DFT results

Compound; Space group; Case; Method; Result; lab value
Na2Li2HfO4; C2/m; -; DFT (PBEsol); "lowest optical phonon at the zone centre (negative if imaginary) 139.1 cm⁻¹; mean electronic relative permittivity 3.223; mean lattice thermal conductivity at 300 K 8.982 W/(m K); mean lattice thermal conductivity at 300 K with a single isotope of each element 9.024 W/(m K); long-wavelength refractive index (mean over directions) 1.795"; -
wurtzite CdTe; P63mc; -; AM05; lowest optical phonon at the zone centre (negative if imaginary) 29.16 cm⁻¹; -
tetragonal Pt2Si; I4/mmm; [001] axis strained uniaxially by +2%; DFT (r2SCAN); "lowest optical phonon at the zone centre (negative if imaginary) 124.6 cm⁻¹; resistivity from phonons at 300 K (in the basal plane) 4.668 μΩ cm; resistivity from phonons at 300 K (along c) 3.447 μΩ cm; electron-phonon coupling constant λ 0.248; electrons' mean free path at 300 K 34.36 nm"; Pt2Si (I4/mmm): resistivity 35.2 μΩ cm (film, 295 K, four-point probe)
tetragonal ordered Hf0.5Zr0.5Cu; P4mm; -; MACE-MPA-0 (machine-learned potential); lowest optical phonon at the zone centre (negative if imaginary) 103.1 cm⁻¹; -